{"formula": "As4SeS", "sg": "P3m1", "case": "Br substituting for Se (site 2 of 2), 1 in 6", "xc": "MACE-MPA-0 (machine-learned potential)", "remark": "doubtful: it includes the strain energy of another functional's geometry", "substitution energy [eV]": -0.68}
{"formula": "Rh2CuAl", "sg": "Pmm2", "xc": "PET-OMat-S (machine-learned potential)", "V/N [Å³/atom]": 13.5}
{"formula": "HZO", "sg": "P-4m2, no. 115", "case": "Y_Zr defect, 1 in 4", "xc": "r2SCAN+rVV10", "calculated largest Eg near the Fermi energy [eV]": 4.938, "calculated E_gap (HOMO-LUMO) [eV]": 0.000}
{"formula": "TiHf3N4", "sg": "Pmm2, no. 25", "case": "V_N^{0} defect (next to 5 Hf and 1 Ti), 32-atom cell, from the pure elements", "xc": "SevenNet-0 (machine-learned potential)", "formation energy [eV]": 3.52}
{"formula": "TiSSe", "sg": "P3m1", "case": "sheet, 5 layers", "xc": "optB88-vdW", "mean density of states in a window of roughly ±0.2 eV centred on EF [states/eV per atom]": 0.237}
{"formula": "(010) beta-zirconium monosilicide surface", "case": "10.0 Å film", "xc": "WC", "mean density of states in a window of roughly ±0.2 eV centred on EF [states/eV per atom]": 0.806}
{"formula": "Sb2Se2Te", "case": "atomically thin sheet", "xc": "PBE", "calculated Eg [eV]": 0.75}
{"formula": "2H-WSSe", "case": "atomically thin sheet, 3 layers", "xc": "r2SCAN+D3(BJ)", "calculated direct band gap [eV]": 0.584, "experimental value": "WSSe (alloy, P63/mmc): optical gap = 1.77 eV (1 layer, micro-photoluminescence peak)"}
{"formula": "Ga5In2P7", "sg": "Imm2, no. 44", "case": "Hg_Ga defect (site 1 of 3), 10% Hg", "xc": "PBEsol", "remark": "doubtful", "total magnetic moment per cell [μ_B]": 0.180, "largest atomic spin magnetic moment [μ_B]": 0.018}
{"formula": "niobium disilicide", "sg": "P3_212, no. 153", "xc": "PBE", "mean density of states in a window of roughly ±0.4 eV centred on EF [states/eV per atom]": 0.327}
{"formula": "GeSi3", "sg": "P3m1, no. 156", "xc": "PBEsol", "calculated largest Eg near the Fermi energy [eV]": 0.213, "calculated E_gap (HOMO-LUMO) [eV]": 0.213}
{"formula": "silver(II) fluoride", "sg": "P2_1/c, no. 14", "case": "atomically thin sheet, 2 layers", "xc": "PBE+D4", "work function [eV]": 7.15}
{"formula": "Sr2TiMnO6", "sg": "P4/mmm", "xc": "LDA+U", "remark": "not the ground state", "largest atomic spin magnetic moment [μ_B]": 2.790}
{"formula": "(100) diplatinum silicide surface", "sg": "I4/mmm, no. 139", "case": "7.9 Å film", "xc": "PBE", "remark": "doubtful: it includes the strain energy of another functional's geometry", "surface energy per unit area [J/m2]": 1.47}
{"formula": "C54 titanium disilicide", "sg": "Fddd, no. 70", "xc": "LDA", "lattice constant a [Å]": 4.735, "b-axis lattice constant [Å]": 8.137, "cell length c [Å]": 8.444, "density ρ [g/cm3]": 4.248, "⟨dNN⟩ [Å]": 2.508, "minimum distance between any two atoms [Å]": 2.503, "experimental value": "a = 4.8, b = 8.27, c = 8.55 Å (quoted from Rosenkranz and Frommeyer, on the paper's own axes), density = 4.1 g/cm³"}
{"formula": "MgAu2Al", "sg": "P63/mmc", "xc": "r2SCAN+D3(BJ)-ATM", "mean density of states in a window of roughly ±0.2 eV centred on EF [states/eV per atom]": 0.204}
{"formula": "(110) Al2CuNi surface", "sg": "P4/mmm, no. 123", "case": "8.3 Å film", "xc": "PBE", "surface energy per unit area [J/m2]": 1.26}
{"formula": "gray tin (tin)", "case": "(111)-oriented surface, 7.6 Å film, hydrogen-capped", "xc": "r²SCAN", "electron affinity χ [eV]": 4.31}
{"formula": "CoIr2", "sg": "Immm, no. 71", "xc": "PBE", "calculated Eg [eV]": 0.00}
{"formula": "MoSSe", "case": "Cl_Se defect in a sheet, 8.33% Cl", "xc": "LDA", "work function [eV]": 4.15}
{"formula": "2H-tin disulfide", "xc": "PBE+D3", "V/N [Å³/atom]": 23.2}
{"formula": "ZnMnBr4", "sg": "P2/m, no. 10", "case": "atomically thin sheet, 2 layers", "xc": "HSE06", "largest atomic spin magnetic moment [μ_B]": 4.541}
{"formula": "In5Mg", "sg": "P-62m, no. 189", "xc": "r²SCAN", "mean density of states in a window of roughly ±0.4 eV centred on EF [states/eV per atom]": 0.451}
{"formula": "(110) InScYN3 surface", "sg": "I4mm, no. 107", "case": "9.4 Å film", "xc": "LDA", "remark": "doubtful: it includes the strain energy of another functional's geometry", "surface energy per unit area [J/m2]": 1.16}